First-principles data

Rb4AgI5 (Immm), at the lattice parameters of Rb4KI5 by r2SCAN => calculated band gap Eg 2.62 eV
CaInAlSe4 (I-4), +1% biaxial strain in the (100) plane by HSE06 => lattice parameter c 9.597 angstrom, mass density 3.903 g cm⁻³, average nearest-neighbour interatomic distance 2.490 angstrom, minimum first-shell coordination distance d_min of In 2.589 angstrom, distance from In to its farthest first-shell neighbor 2.592 angstrom, strain along the (100) plane normal -0.783 %
Co2Pt (Cm) by r2SCAN => calculated band gap Eg 0.00 eV
C6H8O4 (P-1) by rVV10 => cell volume per atom 8.8 Å³ per atom [experiment: volume = 9.30 Å³/atom (150 K, diffraction)]